| formula | symmetry | case | theory | remark | result | expt. |
|---|---|---|---|---|---|---|
| Li-Mg-Pt compound LiMgPt2 | P6_3/mmc | - | PBE | - | net magnetic moment μ 0.0 μB per atom | - |
| Na3MoO3N | Cm | - | r2SCAN+rVV10 | - | atomic volume 16 Å³ per atom | Na3MoO3N (Pmn21): volume = 15.96 Å³/atom (diffraction) |
| Sc-Ru-Pt compound Sc2RuPt | Fm-3m | - | r2SCAN | - | enthalpy of formation -1.0 eV atom⁻¹ | - |
| BaSrBe4N4 (barium strontium beryllium nitride) | P4/m | - | r2SCAN | - | net magnetic moment μ 0.0 μB per atom | - |
| Mg3Pd3InSb2 | P3m1 | - | r2SCAN, for the best-conducting or the mean polarisation | - | first plasmon energy Ep (best-conducting or mean polarisation) 2.49 eV | - |
| Sc2Hf3Ti7N12 | P-3m1 | - | r2SCAN, for the best-conducting or the mean polarisation | above a zero of ε1 at 2.64 eV that is too damped to count | first plasmon energy Ep (best-conducting or mean polarisation) 15.47 eV | - |
| KTaO3 | Pm-3m | temperature: 300 | r2SCAN | - | highest principal lattice thermal conductivity (LTC) at 300 K from an r2SCAN phonon BTE calculation 9.66 W/m-K; lattice contribution to the thermal conductivity along the least conducting axis at 300 K, calculated by solving the BTE with the r²SCAN functional 9.66 W/m-K; max-to-min anisotropy ratio of the phonon thermal conductivity at 300 K from r²SCAN BTE calculations 1.00; mean κ_lat at 300 K with no phonon–isotope scattering (r2SCAN phonon BTE) 9.72 W/m-K; r2SCAN average phonon linewidth-to-frequency ratio at 300 K 2.7 %; Λ at κ_cum/κL = 0.5 (r2SCAN phonon BTE, 300 K) 5.6 nm | - |
| Ba-Pt-Al compound BaPt2Al2 | P4/nmm | - | r2SCAN | - | net magnetic moment μ 0.0 μB per atom | - |
| CuZr3Te6 (copper zirconium telluride) | C2/m | - | PBEsol | - | net magnetic moment μ 0.0 μB per atom | - |
| NaAlS2 (sodium aluminum sulfide) | I-4m2 | - | r2SCAN | - | net magnetic moment μ 0.0 μB per atom | - |
| Ca-Ni-Bi compound CaNiBi | F-43m | - | r2SCAN | - | net magnetic moment μ 0.0 μB per atom | - |
| PbSe (lead selenide) | Cmcm | - | r2SCAN+rVV10 | - | net magnetic moment μ 0.0 μB per atom | - |